DFT results

uranium platinum silicide UPt2Si2 in P4/nmm, no. 129 by PBEsol => computed energy gap 0.00 eV; vs experiment: band gap 0 eV (a metal, no gap)